DFT results

## GaN [P-6m2]
HSE06@PBE results
theoretical direct band gap: 2.989 eV
observed: GaN (wurtzite, P63mc): band gap = 3.5 eV

## SrAl2SnO6 (strontium aluminum tin oxide) [P4/mmm]
SevenNet-l3i5 (machine-learned potential) results
lowest zone-center optical phonon frequency (negative if imaginary): -229.4 cm⁻¹

## CuAlNF [P3m1]
PBEsol results
theoretical direct band gap: 1.180 eV

## MnPdP2O7 [C2/c]
r2SCAN results
theoretical E_g sampled on the k-grid (possibly larger than the full-zone gap, set to 0 when less than 0.1 eV): 1.36 eV

## Mg2Pt intermetallic [P6222]
r2SCAN results
DOS near E_F (about ±0.4 eV): 0.331 states/eV per atom

## TiPtSe2Te2 [Pm]
WC results
remark: doubtful: it includes the strain energy of another functional's geometry
formation energy per atom: -0.62 eV per atom

## MgCd2HgSe4 (magnesium cadmium mercury selenide) [Pmm2]
MACE-MPA-0 (machine-learned potential) results
atomic volume: 29.7 Å^3/atom

## HfTa2C3 [P-3m1]
WC results
formation energy per atom: -0.88 eV per atom

## silicon(IV) oxide [Cmcm], (100)-plane biaxial strain: +1%, cell clamped out of plane
PBEsol results
strain energy: 2.893 meV per atom
average in-plane stress (σ_xx + σ_yy)/2 (tensile > 0): 2.749 GPa

## WMoTe4 (tungsten molybdenum telluride) [P-6m2], 4 GPa
GLLB-SC results
theoretical direct band gap: 1.205 eV

## SnSi4C5 [P3m1], (0001) plane strained biaxially by +1.6%
PBEsol results
a: 3.225 Å
c-axis lattice parameter: 13.01 Å
density ρ: 4.124 g/cm³
average nearest-neighbour interatomic distance: 1.906 Å
shortest Sn–X distance (X in the first shell): 2.067 Å
maximum first-shell bond length around tin: 2.195 Å

## LaPd5 [P6/mmm]
r²SCAN+rVV10 results
atomic volume: 18.2 Å^3/atom
observed: volume = 17.97 Å³/atom (diffraction)